[DFT-PBEsol] Al3AsP2 (space group #12): formation energy = -0.25 eV/atom
[hybrid DFT (HSE06)] Zr3Ag3Cu2 (space group P-62m): density of states within about 0.2 eV of the Fermi level = 0.755 states/eV per atom
[DFT-PBEsol] calcium pyroantimonate (space group #12): static dielectric constant = 10.0
[DFT (LDA)] CHfN3Zr3 (space group #25) (remark: doubtful: the k-mesh, or the interpolation on it, may be too coarse): density of states within about 0.2 eV of the Fermi level = 0.307 states/eV per atom
[SevenNet-0 (machine-learned potential)] CdCu2STe3Ti (space group #8): shear modulus (Hill average) = 10.44 GPa, Young's modulus (Hill average) = 29.00 GPa, Poisson's ratio (Hill average) = 0.389, longitudinal speed of sound in a polycrystal = 3.280 km/s, transverse speed of sound in a polycrystal = 1.399 km/s, elastic Debye temperature = 156.3 K
[DFT-PBEsol] Al3N2P (space group #119): shear modulus (Hill average) = 70.70 GPa, Young's modulus (Hill average) = 182.6 GPa, elastic constant C11 = 270.4 GPa, elastic constant C12 = 63.17 GPa, elastic constant C13 = 123.9 GPa, elastic constant C33 = 163.4 GPa
[HLE17] CdCl6CsTl (space group #149), (0001)-plane biaxial strain: +0.75%: calculated smallest direct gap = 2.841 eV
[DFT (r2SCAN)] CdCu2O3SeSi (space group #8): mean distance from the O site to its 4 nearest neighbours = 2.041 Å
[DFT-PBEsol] AsAuSr2 (space group #166): volume = 30.8 Å³/atom
[DFT (r2SCAN)] Au2In2Se3Te (space group #1): mean distance from Se to its 3 nearest neighbours = 2.634 Å
[DFT (r2SCAN)] CsF6Rh (space group #148): largest spin moment on one atom = 1.125 μB
[AM05] B6Nb2W (space group #166): calculated band gap = 0.00 eV
[DFT (r2SCAN)] Ge3SiTi4Y4 (space group #107): density = 5.253 g/cm³, mean distance to the nearest neighbour = 2.802 Å, lattice constant a = 5.731 Å, lattice constant c = 15.27 Å, mean distance from Ge to its 9 nearest neighbours = 2.893 Å, mean distance from Si to its 9 nearest neighbours = 2.878 Å
[TASK] orthorhombic tin selenide (space group #62), sheared by +4.5% between the [010] and [100] axes: calculated smallest direct gap = 1.770 eV [expt.: unstrained SnSe (orthorhombic layered, Pnma): smallest direct gap 1.06 eV (single crystal, 300 K, spectroscopic ellipsometry)]
[DFT (LDA)] AuTa (space group #129), at the lattice parameters of TaPt: density of states within about 0.2 eV of the Fermi level = 0.901 states/eV per atom, mean Fermi velocity = 3.042 10⁵ m/s
[r2SCAN-L] L12 Pd3Ti (space group #221), (001)-plane biaxial strain: -1%: calculated band gap = 0.00 eV
[DFT-PBEsol] H6Hf2Te3Zr (space group #8): shear modulus (Hill average) = 64.62 GPa, Young's modulus (Hill average) = 158.6 GPa, Poisson's ratio (Hill average) = 0.227, longitudinal speed of sound in a polycrystal = 4.611 km/s, transverse speed of sound in a polycrystal = 2.739 km/s, elastic Debye temperature = 379.7 K
[DFT (r2SCAN)] Br6Ge2Pb (space group #12) (remark: doubtful: two programs disagree under PBEsol): volume = 47.5 Å³/atom
[DFT (r2SCAN)] CaMg2NP (space group #123): volume = 16.5 Å³/atom
[DFT (r2SCAN)] AsLa2Te (space group #166), (11-20)-plane biaxial strain: +0.5%: lowest optical phonon at the zone centre (negative if imaginary) = 95.29 cm⁻¹
[rev-vdW-DF2] Cd4SSe2Te (space group #160) (remark: doubtful: it includes the strain energy of another functional's geometry): formation energy = -0.53 eV/atom
[DFT-PBEsol] AlGaIn2P3Sb (space group #6): Vickers hardness (empirical estimate) = 5.087 GPa, longitudinal speed of sound in a polycrystal = 4.956 km/s, transverse speed of sound in a polycrystal = 2.720 km/s, elastic Debye temperature = 310.1 K
[SG4] In2AlGaAs2Sb2 (space group Pm): formation energy = -0.10 eV/atom
[rVV10] Ge2PbSnTe6 (space group #149): volume = 33.7 Å³/atom